Simulation summary

Q: What does ωB97M-V//ωB97X-D3(BJ) give for the gas-phase dissociation GaMe2(CF3) → GaMe2 + CF3 (remark: not checked against measurements)?
A: The bond cleavage energy at 0 K is 3.35 eV.

Task: estimate the HSE result for N incorporated on the P sublattice (N_P) in zinc blende GaP (remark: a charge may not be stable).
Answer: charge-state transition level (-/0) referenced to the VBM 2.15 eV and charge-state transition level (-/0) under the CBM 0.11 eV
When GaP (F-43m) is measured, the defect level below the conduction band is 0.01 eV (for N, isoelectronic trap (acceptor-like), N on P site).

Task: estimate the a mean-field microkinetic model on optB88-vdW//rev-vdW-DF2 (worse than guessing on published processes) result for thermal ALD of Al3Sc on Al/Sc-terminated Al3Sc(111) from Sc(MeCp)3, then Al(CH3)3, then H2 (doses: 10 Pa for 2 s then 100 Pa for 10 s then 100 Pa for 10 s, with 5 s purges) (remark: this model missed its lab check; growth from the precursor alone may be false; the precursor already loosens a ligand as it lands; the model has no sink for the precursor's carbon, so any that stays limits growth; no growth of Al3Sc, with solid C favoured; that may be false, as this functional puts deposition too far uphill; not yet steady).
Answer: net Al growth per cycle at 300 °C 0.0077 atoms/nm² and net Sc growth per cycle at 300 °C 0.00 atoms/nm²

Q: What does r2SCAN ΔSCF on r2SCAN+rVV10 geometries give for a C atom (bonded to O and 2 C, and to Ir of the surface; C-O 1.41 Å, C-C 1.44 to 1.50 Å, C-surface Ir 2.17 Å) of intact adsorbed acetylacetone (enol) on bare Ir(111) (coverage 0.98 per nm²) (remark: not checked against measurements)?
A: The core-level C 1s binding-energy shift (relative to C bonded to O and 2 C in gaseous Hacac, 1.31, 1.38 and 1.49 Å from its heavy neighbours, after adding the adsorbate-free surface's work function) is -1.53 eV, the initial-state part of the C 1s shift (relative to C bonded to O and 2 C in gaseous Hacac, 1.31, 1.38 and 1.49 Å from its heavy neighbours, after adding the adsorbate-free surface's work function) is 1.48 eV and the final-state (screening) part of the C 1s shift (relative to C bonded to O and 2 C in gaseous Hacac, 1.31, 1.38 and 1.49 Å from its heavy neighbours, after adding the adsorbate-free surface's work function) is -3.01 eV.

Task: estimate the RPBE on rescaled r2SCAN geometries result for the B interstitial (B_i) in Mo (space group #229) (most favorable site, B 6-fold coordinated to Mo, μ_B referenced to B2H6 consumed and H2 formed) (remark: the same calculation in r2SCAN missed its lab check on heats of solution).
Answer: E_sol (no ZPE) 1.67 eV and solution energy with zero-point vibrational energy (ZPVE) evaluated at the r2SCAN level 1.37 eV

Task: estimate the RPBE result for SrCu2Ga intermetallic (space group #166).
Answer: a-axis lattice constant 4.3442 Å and length of lattice vector c 16.3165 Å
Experimentally, it has a = 4.271, c = 15.925 Å (diffraction).

Task: estimate the rev-vdW-DF2 on r2SCAN+rVV10 geometries result for the reaction Si-O + H2O → Si-OH + H-O of one molecule with one Si-O bond in a-SiO2 (1 OH per 6 Si, Si36O75H6 supercell) (attack at the Si of one SiO4 unit, 1.62 Å bond taken as typical, leaving O shared by 2 Si with a bridging angle of 142°) (remark: barely checked against measurements; the glass is a bond-switching model; probably about 0.2 eV too low, to judge by coupled cluster on molecules).
Answer: relative TS energy ΔE_TS (w.r.t. the gas-phase reactant and guest-free glass) 1.13 eV and activation energy relative to the molecule's lowest-energy state next to the bond 1.81 eV

Task: estimate the LAK on r2SCAN geometries result for a Ga atom (neighbours O at 1.81, 1.85, 1.86 and 1.87 Å; nearest metal Zn at 2.75 Å; 4.11 Å from the defect) at an O vacancy (charge +1; the missing O was bonded to 1 Ga and 3 Zn; nearest metals Ga at 1.6 Å, Zn at 2.0 Å, Zn at 2.2 Å, Zn at 2.3 Å and Zn at 3.2 Å) in amorphous gallium zinc oxide with an atomic Ga:Zn ratio of 1:2 (remark: a learned potential made the glass; this form is never the stable one in HSE06).
Answer: s-orbital spin population in the atom's PAW sphere 0.002 electrons, p-orbital spin population in the atom's PAW sphere 0.003 electrons and spin-up minus spin-down d occupation in the atom's PAW sphere 0.001 electrons

Task: estimate the RPBE//r2SCAN+rVV10 result for the reaction AlH* + F* + SiH4(g) → AlH2* + SiH3F(g) at a top Al atom (originally bonded to 5 F) on amorphous AlF3 (simulation cell with a 1.39 nm² cross-section parallel to the surface) (remark: not checked against measurements; a state may be metastable; one site of one small amorphous model).
Answer: ΔE_rxn for the ligand-uptake step 0.82 eV

Task: estimate the PBEsol ΔSCF on r2SCAN+rVV10 geometries result for an O atom (in OH; bonded to H, and to Si of the surface) of reacted EtCOOH (split into C3H5O (on Co and Si) and OH (on Si)) on Si-terminated bare CoSi2(111) surface (outermost trilayer Si-Co-Si) (surface concentration Γ = 0.91 nm⁻²) (remark: its lab check passed, but had no case like this; other products may be lower).
Answer: E_B(O 1s) (E_F = 0, calibrated to one experimental line) 531.27 eV

Task: estimate the rev-vdW-DF2//r2SCAN+rVV10 result for the reaction AlMe3 → AlMe2* + Me* (AlMe3 = trimethylaluminium) on amorphous Al2O3 with 7.2 OH per nm² (1.11 nm² cell) (remark: r2SCAN+rVV10 missed its lab check on barriers; includes a surface proton's move; one patch of a glass that a learned potential made; other bonds change too; the slab has a lower form).
Answer: energy barrier with respect to the adsorbed state 0.57 eV

Task: estimate the rev-vdW-DF2//r2SCAN+rVV10 result for the reaction Ta(NMe2)5 → Ta(NMe2)4* + NMe2* (with one of the surface's OH pulled off it and onto the Ta, so that the unit has no bond to the surface; Ta(NMe2)5 = pentakis(dimethylamido)tantalum) on amorphous HfO2 with 6.7 OH per nm² (1.19 nm² cell) (remark: not checked against measurements; a product has no bond to the surface, and might desorb; one patch of a glass that a learned potential made).
Answer: ΔE, separated reactants → adsorbed products -0.71 eV